{"compound": "B4H4S6", "space_group": "P-1, triclinic", "method": "r2SCAN+D4", "mass density [g/cm^3]": 1.63, "energy above the convex hull of competing phases [meV/atom]": 71}
{"compound": "MgHgSiTe4", "space_group": "I-4, tetragonal", "method": "r²SCAN", "V/N [A^3/atom]": 33.0}
{"compound": "Ba3Ho4O9", "space_group": "R32, rhombohedral", "method": "PBEsol", "remark": "4f levels left out", "calculated energy band gap [eV]": 3.37}
{"compound": "Ba3Co3O8", "space_group": "P-3m1, trigonal", "method": "r2SCAN+U", "V/N [A^3/atom]": 14.9}
{"compound": "Ti2OCl2", "space_group": "P-3m1, trigonal", "method": "the learned potential PET-MAD, at its own relaxed structure and not DFT's", "equilibrium volume predicted by a machine-learned interatomic potential [A^3/atom]": 15.86, "MLFF formation energy at the MLFF-optimized geometry [eV per atom]": -2.099, "energy relative to competing phases after MLIP-only relaxation [meV/atom]": 102}
{"compound": "La3Mn2Fe3O12", "space_group": "R3", "method": "r²SCAN", "calculated Eg (direct) [eV]": 1.59}
{"compound": "NaCu3HfSe4", "space_group": "P-43m", "method": "HSE06", "calculated Eg (direct) [eV]": 2.83}
{"compound": "Cs2InSbI6", "space_group": "Fm-3m", "method": "r2SCAN+rVV10", "net magnetic moment μ [Bohr magnetons per atom]": 0.00}
{"compound": "Rh3Sn", "space_group": "P6_3/mmc, hexagonal", "method": "r²SCAN", "formation energy [eV per atom]": -0.27}
{"compound": "MgHgI2", "space_group": "P-3m1, trigonal", "method": "HSE06", "calculated energy band gap [eV]": 3.09}
{"compound": "Zr2HgC", "space_group": "P63/mmc", "method": "r²SCAN", "formation energy [eV per atom]": -0.71}
{"compound": "RbInS2", "space_group": "I4/mcm, tetragonal", "method": "HSE06", "calculated energy band gap [eV]": 3.25}
{"compound": "KAsTeO6", "space_group": "P312", "method": "r2SCAN+rVV10", "formation energy [eV per atom]": -1.46}
{"compound": "Th6O3N3Te8", "space_group": "P-4m2, tetragonal", "system": "treated as non-magnetic", "method": "r2SCAN+rVV10", "V/N [A^3/atom]": 24.1}
{"compound": "Cs3NaSn4", "space_group": "Cmcm", "method": "PBE", "V/N [A^3/atom]": 48.0}
{"compound": "W6Co16Si7", "space_group": "Fm-3m", "method": "r²SCAN", "formation energy [eV per atom]": -0.20}
{"compound": "TlGeBr3", "space_group": "Pnma", "method": "r2SCAN+rVV10", "calculated energy band gap [eV]": 2.45}
{"compound": "orthorhombic-I ZrO2", "space_group": "Pbca, orthorhombic", "method": "HSE06", "formation energy [eV per atom]": -3.58, "lab value": "ZrO2 (monoclinic, P21/c): formation enthalpy = -1100 kJ/mol, or -3.8 eV/atom (298 K)"}
{"compound": "Ba3Nb4O12", "space_group": "P4/mmm", "method": "PBEsol", "net magnetic moment μ [Bohr magnetons per atom]": 0.00}
{"compound": "HgSO4", "space_group": "Pmn2_1, orthorhombic", "method": "PBE", "V/N [A^3/atom]": 14.0, "lab value": "volume = 12.59 Å³/atom (diffraction)"}
{"compound": "CoPS", "space_group": "P2_1/c, monoclinic", "method": "HSE06", "calculated energy band gap [eV]": 1.32, "lab value": "CoPS (pyrite-type derivative, tetragonal): band gap = 0.4 eV (298 K)"}
{"compound": "GaI3", "space_group": "C2/m, monoclinic", "method": "HSE06", "calculated energy band gap [eV]": 3.15}
{"compound": "HfZr2W6", "space_group": "I4_1/amd, tetragonal", "method": "r²SCAN", "V/N [A^3/atom]": 18.4}
{"compound": "As5Te7I", "space_group": "Cm, monoclinic", "method": "r2SCAN+D3", "formation energy [eV per atom]": 0.00}
{"compound": "defect chalcopyrite ZnGa2Te4", "method": "HSE06", "calculated Eg (direct) [eV]": 1.94, "lab value": "band gap = 1.35 eV (defect chalcopyrite, 298 K, structure assignment uncertain)"}
{"compound": "Hg2Fe3O2F7", "space_group": "C2/m", "method": "r2SCAN+U", "mass density [g/cm^3]": 6.27, "energy above the convex hull of competing phases [meV/atom]": 15}
{"compound": "MgRh6P4", "space_group": "P-6m2", "method": "r²SCAN", "bulk modulus B [GPa]": 222}
{"compound": "MgNiF5", "space_group": "P-1, triclinic", "method": "r2SCAN+U", "highest magnetic moment on any atom [Bohr magnetons]": 2.20, "magnetization [T]": 0.00, "energy gain of the FM state over the most stable alternative spin configuration [meV per magnetic atom]": -3}
{"compound": "Fe2Hf2Ta2O11", "space_group": "P-1, triclinic", "method": "PBE", "V/N [A^3/atom]": 13.4}
{"compound": "ScIr3B2", "space_group": "P-62m, hexagonal", "method": "PBE", "formation energy [eV per atom]": -0.62}
{"compound": "K2NiAlF6", "space_group": "I4/mmm, tetragonal", "method": "r2SCAN+U", "calculated energy band gap [eV]": 1.94}
{"compound": "ScRu2Be", "space_group": "Fm-3m", "method": "r²SCAN", "V/N [A^3/atom]": 13.5}